First-principles data

Crystal & Space group & Functional & Volume [Å³/atom] & observed \\
\hline
Al$_2$B$_2$GeO$_{12}$Sr$_2$Ti & R-3, no. 148 & r²SCAN & 11.7 & - \\
Ti2OBr6 & Pa-3 & HSE & 52.0 & - \\
AlK$_4$NaP$_2$ & Ibam, no. 72 & r²SCAN & 35.9 & - \\
FNZr & P2$_1$/m, no. 11 & r²SCAN & 12.8 & - \\
InS & C2/m, no. 12 & r²SCAN & 27.5 & InS (Pnnm): volume = 23.29 Å³/atom (diffraction) \\
Ba$_6$CeO$_8$ & Fm-3m, no. 225 & r²SCAN & 21.7 & - \\
PbGa2Al2O7 & C2/c & r²SCAN & 13.8 & - \\
CaHfN$_3$Zr & P3m1, no. 156 & r²SCAN & 12.7 & - \\
Re$_2$TaV & Fm-3m, no. 225 & r²SCAN & 15.1 & - \\
ordered Rb$_2$Mg$_{1.5}$Hg$_{1.5}$Te$_4$ & P-1, no. 2 & r2SCAN+rVV10 & 35.9 & - \\
C$_6$MoScTi$_2$W$_2$ & R3m, no. 160 & r²SCAN & 10.4 & - \\
AuC$_4$K$_5$N$_4$ & R3m, no. 160 & r2SCAN+rVV10 & 24.2 & - \\
O$_6$SiZn$_4$ & I-42d, no. 122 & HSE & 12.2 & - \\
WTe2I & Pmmn & r2SCAN+rVV10 & 29.7 & - \\
LiBa2ReH6 & Fm-3m & r²SCAN & 13.0 & - \\
K$_2$Mo$_2$O$_{12}$ReW & R-3m, no. 166 & r²SCAN & 12.7 & - \\
LiMoNbS$_4$ & P2/m, no. 10 & HSE06+D3 & 15.6 & - \\
Nb$_2$O$_6$TaY & C222$_1$, no. 20 & r²SCAN & 12.7 & - \\
ordered ZnI$_{2.5}$Cl$_{0.5}$ & Pmma, no. 51 & r2SCANh & 39.6 & - \\
As$_2$SiZn & Pmc2$_1$, no. 26 & r2SCAN+rVV10 & 21.2 & - \\
GaPb$_5$Y$_2$ & P4/mmm, no. 123 & r²SCAN & 27.2 & - \\
Ag$_2$CdTe$_4$Ti & I-42m, no. 121 & r²SCAN & 32.5 & - \\
AlCuMg$_2$Se$_4$ & I-42m, no. 121 & r²SCAN & 23.9 & - \\
Li2CuSb & F-43m & HSEsol & 15.3 & - \\